## InGa₂AlAs₄ (#115), on the lattice of InGa2AlP4
DFT (LDA) results
mean electron mass: 0.29 m_e

## cubic boron monoarsenide, +1.5% biaxial strain in the (001) plane
DFT-PBEsol results
mean electron mass: 0.30 m_e

## MgZn₂S₃ (#119), on the lattice of CdZn2S3
GLLB-SC results
mean electron mass: 0.23 m_e

## zincblende zinc(II) sulfide (#216)
DFT-PBE results
mean electron mass: 0.17 m_e
experiment: electron mass = 0.34 m_e (cubic)

## zinc(II) oxide (ZnO)
DFT (LDA) results
mean electron mass: 0.15 m_e
experiment: electron mass = 0.24 mₑ

## zinc(II) selenide (ZnSe), +1% uniaxial strain along [001]
WC results
mean electron mass: 0.09 m_e
experiment: unstrained ZnSe (F-43m): electron mass = 0.16 m_e (298 K, density-of-states)

## lanthanum scandium oxide (LaScO₃) (#187)
DFT-PBEsol results
mean electron mass: 0.52 m_e

## CsAu3Te2 (P-3m1)
WC results
mean electron mass: 0.25 m_e

## aluminium nitride (AlN), +0.5% biaxial strain in the (10-10) plane
PBE+D4 results
mean electron mass: 0.30 m_e

## AlGaN₂ (#166), on the lattice of ScGaN2
LAK results
mean electron mass: 0.30 m_e

## matlockite-type PbFI
GLLB-SC results
mean electron mass: 0.39 m_e

## antifluorite rubidium sulphide (#225), +0.8% biaxial strain in the (001) plane
DFT-PBE results
mean electron mass: 0.34 m_e